1. Sb2SSe2 (space group No. 160), isolated sheet, 3 layers: HSE03 calculated Eg 0.26 eV; vs experiment: Sb2SSe2 (alloy, Pnma): band gap 1.25 eV (nanostructure, optical absorption)
2. YPd2Si(10-10) slab (space group No. 194), 11.0 Å film: SCAN+rVV10 calculated Eg 0.00 eV
3. GaAlSSe2(010) slab (space group No. 9), 11.5 Å film: HSE12s+SOC calculated Eg 3.02 eV
4. KLaZr2O6 (space group No. 121): DFT-r2SCAN calculated Eg 4.22 eV
5. MgHgS2(010) slab (space group No. 8), 7.6 Å film: WC calculated Eg 1.88 eV
6. V3PO7 (space group R3m), (11-20) surface, 4.0 Å film: DFT-HSE06 calculated Eg 1.59 eV
7. wurtzite-derived BeSiN2(010) slab, 5.7 Å film: HLE17 calculated Eg 4.74 eV
8. MgZn2P2, (11-20) film, about 8 Å thick (on the ordered crystal's own axes), with Cu for the outermost Zn: HISS+SOC calculated Eg 0.00 eV
9. RbTlS (space group P3m1), (11-20) surface, 4.3 Å film: HISS calculated Eg 2.72 eV
10. LaN2(010) slab (space group No. 15), 8.2 Å film: DFT-HSE06 calculated Eg 0.00 eV
11. BaGaAlS4 (space group No. 125): DFT-r2SCAN calculated Eg 3.19 eV
12. CoPdSb2 (space group P-3m1), (10-10) surface, 17.1 Å film: rev-vdW-DF2 calculated Eg 0.00 eV
13. SiGe3C4 (space group No. 38): DFT-r2SCAN calculated Eg 2.31 eV
14. AgCu2Al2 (space group No. 127): HISS calculated Eg 0.00 eV
15. PdGaAl(100) slab (space group No. 107), 10.0 Å film: HISS calculated Eg 0.00 eV
16. ZrTaSi (space group P4/nmm), (100) surface, 9.5 Å film: HISS calculated Eg 0.00 eV
17. Au5Ag6Zn (space group Immm), (001) surface, 18.1 Å film: r²SCAN+D4 calculated Eg 0.00 eV
18. La5IrGa2(100) slab (space group No. 55), 19.8 Å film: DFT-HSE06 calculated Eg 0.00 eV
19. MgTlO6I (space group No. 149): DFT-r2SCAN calculated Eg 0.88 eV
20. Ge5Se6 (space group No. 12): DFT-HSE06 calculated Eg 0.00 eV
21. SrO2 (space group Cmcm): DFT-HSE06 calculated Eg 4.45 eV
22. Sc2Al3Ge2(100) slab (space group No. 12), 14.4 Å film: DFT-PBEsol calculated Eg 0.00 eV
23. Mo2S3Te (space group No. 12): DFT (LDA) calculated Eg 0.55 eV
24. Co2ZnSi (space group Fm-3m): DFT-HSE06 calculated Eg 0.00 eV